{"formula": "1T-TiTe2", "sg": "#164", "case": "+0.5% uniaxial strain along [11-20]", "xc": "HISS", "calculated band-gap energy [eV]": 0.0, "lab value": "unstrained TiTe2 (P-3m1): band gap = 0 eV (metallic, no gap)"}
{"formula": "C6H3I2NSe3", "sg": "P-1", "case": "+3% uniaxial strain along [010]", "xc": "HSE06+D3", "calculated band-gap energy [eV]": 1.0}
{"formula": "Kr", "sg": "#229", "case": "at 2 GPa", "xc": "r2SCAN+D3(BJ)", "calculated band-gap energy [eV]": 8.2, "lab value": "Kr (solid) at ambient pressure: band gap = 11.6 eV (between occupied and unoccupied single-particle bands)"}
{"formula": "La4Ga2O", "sg": "#139", "xc": "r²SCAN", "calculated band-gap energy [eV]": 0.0}
{"formula": "YPt2Sn", "sg": "#194", "xc": "LDA", "calculated band-gap energy [eV]": 0.0}
{"formula": "ScHf2N3", "sg": "#164", "xc": "rMS-RPBEl", "calculated band-gap energy [eV]": 0.0}
{"formula": "HP2-SiS2", "xc": "HSE06", "calculated band-gap energy [eV]": 3.9}
{"formula": "AgBiSiSe4", "sg": "#5", "case": "C2 order", "xc": "HSE06", "remark": "doubtful: the cells may differ in a second way, such as a distortion that only some of them made, so their differences needn't come from the stated change", "calculated band-gap energy [eV]": 1.7}
{"formula": "InSe", "sg": "#12", "case": "-0.5% biaxial strain in the (100) plane", "xc": "HSE06+D3", "remark": "doubtful: the k-points may have missed a band edge, or a crossing of bands", "calculated band-gap energy [eV]": 2.0, "lab value": "unstrained InSe (layered bulk crystal, polytype not specified, R3m): band gap = 1.35 eV (optical transmission)"}
{"formula": "MnMoPtNi", "sg": "#47", "case": "on the lattice of VMoPtNi", "xc": "r²SCAN", "remark": "doubtful", "calculated band-gap energy [eV]": 0.0}
{"formula": "Sr2Cu2CoO2Se2", "sg": "#139", "xc": "HSE06", "calculated band-gap energy [eV]": 0.0}
{"formula": "In3AlSb4", "sg": "#38", "xc": "PBEsol", "remark": "doubtful: the gap is so narrow that the bands may be crossed or inverted", "calculated band-gap energy [eV]": 0.0}
{"formula": "Ni5AgIn9", "sg": "#157", "xc": "r2SCAN+rVV10", "calculated band-gap energy [eV]": 0.0}
{"formula": "ZrMo3S6Te2", "sg": "P3m1", "xc": "LDA (VWN)", "calculated band-gap energy [eV]": 0.0}
{"formula": "CuZnHgBSe4", "sg": "#82", "xc": "PBE0", "calculated band-gap energy [eV]": 2.0}
{"formula": "Ba2SBr2", "sg": "R-3m", "case": "on the lattice of Pb2SBr2", "xc": "TASK", "calculated band-gap energy [eV]": 4.3}
{"formula": "Cu4Si", "sg": "I4/m", "case": "+1% uniaxial strain along [110]", "xc": "HSE12", "calculated band-gap energy [eV]": 0.0}
{"formula": "Ga6NP5", "sg": "P3m1", "case": "-1% biaxial strain in the (0001) plane", "xc": "PBEsol", "calculated band-gap energy [eV]": 0.0}
{"formula": "MgMo5Se8", "sg": "#216", "case": "on the lattice of MgCr5Se8", "xc": "HSE06", "calculated band-gap energy [eV]": 0.8}
{"formula": "Nb6C", "sg": "#162", "xc": "PBEsol", "calculated band-gap energy [eV]": 0.0}
{"formula": "LiBi3O8", "sg": "#12", "xc": "SCAN", "calculated band-gap energy [eV]": 0.0}
{"formula": "C10H4Cl5NO2S", "sg": "P-1", "case": "-2% uniaxial strain along [001]", "xc": "HSE06+D3(BJ)", "calculated band-gap energy [eV]": 3.3}
{"formula": "WMoIr2Ni4", "sg": "#38", "xc": "MGGAC", "calculated band-gap energy [eV]": 0.0}
{"formula": "LaYO3", "sg": "P-6m2", "case": "+1.6% biaxial strain in the (0001) plane, other dimensions held", "xc": "PBEsol", "calculated band-gap energy [eV]": 1.8}
{"formula": "SnZnHf2O6", "sg": "#146", "xc": "N12-SX", "calculated band-gap energy [eV]": 4.0}
{"formula": "Hf5CrN6", "sg": "#12", "xc": "PBEsol+DMFT", "remark": "not the ground state", "calculated band-gap energy [eV]": 0.0}
{"formula": "C5H8Se3", "sg": "#15", "case": "on the lattice of C5H8Te3", "xc": "HSE06+D3", "calculated band-gap energy [eV]": 2.7}
{"formula": "CeV2", "sg": "P6/mmm", "xc": "LDA", "calculated band-gap energy [eV]": 0.0}
{"formula": "Ga2Sb2NP3", "sg": "#156", "case": "on the lattice of Ga2Al2NP3", "xc": "PBEsol", "calculated band-gap energy [eV]": 0.0}
{"formula": "Ta4V5", "sg": "P-3m1", "xc": "HSE06", "remark": "doubtful: it relaxed to a cell whose proportions differ from the given one's by over 8%", "calculated band-gap energy [eV]": 0.0}
{"formula": "Nb", "sg": "#227", "xc": "BLYP", "calculated band-gap energy [eV]": 0.0, "lab value": "Nb (Im-3m): band gap = 0 eV (a metal, no gap)"}
{"formula": "LiCdInTe2Se", "sg": "P1", "case": "P1 order with 50% unlike pairs", "xc": "evGW@r2SCAN", "calculated band-gap energy [eV]": 1.9}